| crystal | space group | functional | average volume per atom [A^3/atom] | experiment |
|---|---|---|---|---|
| LiPSe4Zn | I-4 | rev-vdW-DF2 | 25 | - |
| HgMg3Te4 | P-43m | RPBE | 36 | - |
| CdMgO2 | P3m1 | AM05 | 14 | - |
| Sn2S3Se | R-3m | PET-OMAD-S (machine-learned potential) | 24 | - |
| CoCu | C2/m | MEAM (force field) | 12 | - |
| orthorhombic InS | Pnnm | GGA-PBEsol | 23 | volume 23.29 Å³/atom (diffraction) |
| CuTa3 | Pm-3m | GGA-PBEsol | 16 | - |
| InGaTe2 | R-3m | GGA-PBEsol | 27 | - |
| Al3NbTi2 | P-3m1 | GGA-PBEsol | 16 | - |
| chalcopyrite CuInSe2 | I-42d | MACE-MPA-0 (machine-learned potential) | 25 | volume 24.26 Å³/atom (diffraction) |
| Cs6OCl4 | R-3c | SevenNet-0 (machine-learned potential) | 41 | volume 38.18 Å³/atom (diffraction) |
| Ge2Si2TaTi | F222 | r²SCAN | 15 | - |
| ZrTi2GeO8 | Pm | r²SCAN | 17 | - |
| MgO4Zn3 | R-3m | rigid-ion Morse (force field) | 9 | - |
| Fe3Ge2Mo2W | Pmm2 | GGA-PBE | 14 | - |
| Al3Bi2GaSb2 | C2 | PET-OMat-S+D3(BJ) (machine-learned potential) | 31 | - |